{"formula": "SrYAl4", "sg": "#216", "xc": "HSE12s+SOC", "theoretical band gap E_g [eV]": 0.00}
{"formula": "La3As2Se", "sg": "#12", "xc": "HSEsol+SOC", "theoretical band gap E_g [eV]": 0.00}
{"formula": "AlRhF6", "sg": "R-3", "xc": "DFT (PBEsol)", "theoretical band gap E_g [eV]": 1.79}
{"formula": "rhombohedral BaTiO3", "case": "-1.6% (11-20) biaxial strain", "xc": "HSE06 hybrid DFT", "theoretical band gap E_g [eV]": 3.71, "measured": "unstrained BaTiO3 (tetragonal, P4mm): band gap = 3.3 eV"}
{"formula": "BaIBr", "sg": "#62", "xc": "rev-vdW-DF2", "theoretical band gap E_g [eV]": 3.44, "measured": "band gap = 5.58 eV (measured exciton peak)"}
{"formula": "Mg2SiGeBi4", "sg": "#82", "case": "fixed Mg2SiGeSb4 cell", "xc": "HSE06 hybrid DFT", "theoretical band gap E_g [eV]": 0.29}
{"formula": "YAgSn", "sg": "P-6m2", "xc": "DFT (PBEsol)", "theoretical band gap E_g [eV]": 0.00}
{"formula": "Ba2PdPtTe2", "sg": "#7", "xc": "HSE06 hybrid DFT", "theoretical band gap E_g [eV]": 0.66}
{"formula": "ordered WS0.5Se1.5", "sg": "#2", "xc": "r2SCAN+rVV10", "theoretical band gap E_g [eV]": 0.00}
{"formula": "LiSrP", "sg": "#187", "case": "-1.2% (11-20) biaxial strain", "xc": "HSE06 hybrid DFT", "theoretical band gap E_g [eV]": 1.44}
{"formula": "H3F2", "sg": "#1", "xc": "DD-r2SCANH", "theoretical band gap E_g [eV]": 15.11}
{"formula": "TaZrN2", "sg": "#26", "xc": "r2SCAN meta-GGA", "theoretical band gap E_g [eV]": 0.00}